Simulation summary

At the hybrid DFT (HSE06) level, Ca2CdTe3 (space group Immm) shows a calculated bandgap energy of 1.74 eV. At the r²SCAN+D3(BJ) level, 1T-TiTe2 (space group P-3m1) (-3% biaxial strain in the (11-20) plane, other dimensions held) shows a calculated bandgap energy of 0.00 eV. In experiments on unstrained TiTe2 (P-3m1), the band gap is 0 eV (metallic, no gap). At the DFT (LDA) level, TlIrS₂ (space group No. 194) shows a calculated bandgap energy of 0.00 eV. At the rVV10 level, CH7F5N6O2S (space group P-1) shows a calculated bandgap energy of 2.60 eV. According to ωB97X, BaVF₆ (space group No. 166) has a calculated bandgap energy of 8.93 eV. At the DFT (PBEsol) level, Ag₂Sb₂MnSe₆ (space group No. 15) shows a calculated bandgap energy of 0.00 eV. According to r²SCAN0, BaCaAg₂As₂ (space group No. 164) (+0.75% uniaxial deformation along [112̄0]) has a calculated bandgap energy of 1.39 eV. At the DFT (PBEsol) level, NaP₃O₈ (space group No. 12) shows a calculated bandgap energy of 4.53 eV. At the DFT (PBEsol) level, Sc2InSe (space group R-3m) (-3% uniaxial strain along [11-20]) shows a calculated bandgap energy of 0.00 eV. At the HSE06+D3(BJ) level, LiI (lithium iodide) (space group No. 194) shows a calculated bandgap energy of 5.46 eV. Experiment gives LiI (Fm-3m) a band gap of 6.4 eV. According to hybrid DFT (HSE06), Nb₂Co₃Cu (space group No. 166) has a calculated bandgap energy of 0.00 eV. At the HISS level, Y₂RuNiGe₄ (space group No. 38) shows a calculated bandgap energy of 0.00 eV.